Simulation summary

Task: estimate the r²SCAN result for the H_{i}⁰ defect in rutile rhodium dioxide (in the oxygen-rich limit, using a cell of 24 atoms).
Answer: formation energy -0.78 eV

Task: estimate the GGA-PBE result for the Va_{Te}⁰ defect (site 2 of 3) in a sheet of ordered Bi2Se0.5Te2.5 (supercell size: 20 atoms) (remark: doubtful).
Answer: ionization potential 4.83 eV

Q: What does SCAN give for the (10-10) wurtzite cadmium sulfide surface (18.2 Å thin film) (remark: doubtful: it includes the strain energy of another functional's geometry)?
A: The surface energy is 0.42 J/m².

Q: What does r²SCAN give for a neutral As-on-In antisite in CuPt-ordered InGaAs2 in R3m (28-atom cell) (remark: doubtful)?
A: The net spin moment of the cell is 0.249 μB and the largest spin moment on one atom is 0.055 μB.

Q: What does PET-MAD-S 1.6 (machine-learned potential) give for ordered Si2.5Ge0.5N4 in R-3m, rhombohedral?
A: The volume is 8.5 Å³ per atom.

Task: estimate the HSE06@PBE result for the (11-20) ferroelectric lithium niobate surface (10.1 Å thin film).
Answer: calculated smallest direct gap 5.080 eV
Measurements on bulk LiNbO3 (R3c) find a smallest direct gap of 4.3 eV (single crystal, 298 K, direct transition).

Task: estimate the GGA-PBEsol result for the (110) Fe2CoNi surface in Pmmm, orthorhombic (6.1 Å thin film).
Answer: net magnetic moment 1.90 μB per atom

Task: estimate the r²SCAN result for the (010) surface of Zr2NbCN2 in Imm2 (6.8 Å film).
Answer: density of states within about 0.2 eV of the Fermi level 0.274 states/eV per atom

Task: estimate the r²SCAN result for AgCuAs2S2 in Pmn2_1, orthorhombic (remark: doubtful: it includes the strain energy of another functional's geometry).
Answer: formation energy -0.18 eV per atom

Q: What does r²SCAN give for the (110) face of LiF (lithium fluoride) in Fm-3m, cubic (21.3 Å thin film)?
A: The calculated band gap is 6.96 eV.
In the lab, bulk LiF (NaCl structure, Fm-3m) shows a band gap of 13.6 eV.

Q: What does HSE give for a two-dimensional crystal of TiSn4S10?
A: The electron affinity is 5.53 eV.

Q: What does GGA-PBE give for the (100) face of ZrO2 (zirconia) in Pca2_1, orthorhombic (10.6 Å thin film)?
A: The electron affinity is 3.31 eV.
In the lab, ZrO2 (phase not stated) shows an electron affinity of 2.4 eV.

Q: What does GGA-PBEsol give for the Al_{Pt}⁰ defect in PtCuAl4 in I422, tetragonal (supercell size: 24 atoms)?
A: The density of states within about 0.4 eV of the Fermi level is 0.357 states/eV per atom.

Task: estimate the MACE-MPA-0+D3(BJ) (machine-learned potential) result for Ta2MoWO11 in R3m, rhombohedral.
Answer: highest zone-centre vibration of the computed cell 998.4 cm⁻¹ and energy of mixing from Ta2Mo2O11 and Ta2W2O11 in the R-3m structure -0.319 meV/atom

Q: What does GGA-PBEsol give for the (11-20) LiCrPBr surface in P3m1, trigonal (7.0 Å thin film)?
A: The ionization potential is 4.62 eV.

Task: estimate the GGA-PBE result for the (11-20) GaAl2P3 surface in P3m1, trigonal (3.9 Å thin film).
Answer: electron affinity 3.76 eV

Task: estimate the GGA-PBEsol result for the (11-20) ordered Cd0.5Hg0.5S0.5Te0.5 surface in P3m1, trigonal (8.7 Å thin film).
Answer: surface energy 0.14 J/m²

Task: estimate the rigid-ion Morse (force field) result for Ba2SrTi3O9 in P-3m1, trigonal.
Answer: shear modulus (Hill average) 89.52 GPa, Young's modulus (Hill average) 227.3 GPa, highest zone-centre vibration of the computed cell 760.0 cm⁻¹, Poisson's ratio (Hill average) 0.270, longitudinal speed of sound in a polycrystal 7.044 km/s and transverse speed of sound in a polycrystal 3.956 km/s

Task: estimate the GGA-PBE result for the (100) surface of Ga2Te5 in I4/m (11.8 Å film).
Answer: ionization potential 5.16 eV

Q: What does PET-OMAD-S+D3(BJ) (machine-learned potential) give for BeBrCl in Ima2, orthorhombic?
A: The volume is 22.7 Å³ per atom.

Q: What does PBE+D3(BJ) give for I substituting for Te in trigonal Te in P3121 (1 in 27) (remark: doubtful)?
A: The substitution energy is -0.12 eV.

Task: estimate the GGA-PBE result for the Va_{Se}⁰ defect in WNbS2Se2 in P-6m2, hexagonal (supercell size: 24 atoms).
Answer: density of states within about 0.4 eV of the Fermi level 0.310 states/eV per atom

Q: What does r2SCAN+rVV10 give for the Cd_{Mg} defect in MgHfB4 in Pmmm, orthorhombic (1 out of 4)?
A: The density of states within about 0.4 eV of the Fermi level is 0.188 states/eV per atom.

Q: What does GGA-PBE give for the Va_{Li}⁰ defect in LiNbO3-type lithium tantalate (supercell size: 40 atoms)?
A: The net spin moment of the cell is 1 μB and the largest spin moment on one atom is 0.138 μB.

Task: estimate the vdW-DF-C09 result for the (001) surface of orthorhombic-I HfO2 in Pbca (15.1 Å film).
Answer: electron affinity 3.88 eV
Measurements on HfO2 (phase not stated) find an electron affinity of 2.5 eV.

Q: What does revTPSS give for BaPbZr2O6 in Pmm2, orthorhombic?
A: The formation energy is -2.94 eV per atom.

Task: estimate the GGA-PBEsol result for the (10-10) surface of TiSiC2 in P63mc (5.6 Å film).
Answer: surface energy 1.93 J/m²

Task: estimate the vdW-DF2 result for the Va_{O}⁰ defect (site 3 of 3) in ZnSiO3 (zinc metasilicate) in C2/m, monoclinic (supercell size: 30 atoms).
Answer: calculated widest gap near the Fermi level 3.469 eV and calculated gap between filled and empty levels 3.469 eV

Q: What does HSE give for the (0001) corundum-type indium oxide surface in R-3c, rhombohedral (9.7 Å thin film)?
A: The calculated smallest direct gap is 2.876 eV.
When bulk In2O3 (cubic bixbyite, Ia-3) is measured, the band gap is 2.7 eV (single crystal, photoemission).

Task: estimate the GGA-PBEsol result for the (100) Mo2CoS4 surface in C2/m, monoclinic (5.5 Å thin film).
Answer: work function 3.92 eV

Task: estimate the GGA-PBEsol result for a neutral In-on-Pt antisite in LaPt4In in F-43m (24-atom cell, from the pure elements).
Answer: formation energy 0.82 eV

Task: estimate the r2SCAN+rVV10 result for SnBiSbTe4 in R3m, rhombohedral.
Answer: hole mass (harmonic mean over directions) 0.070 m_e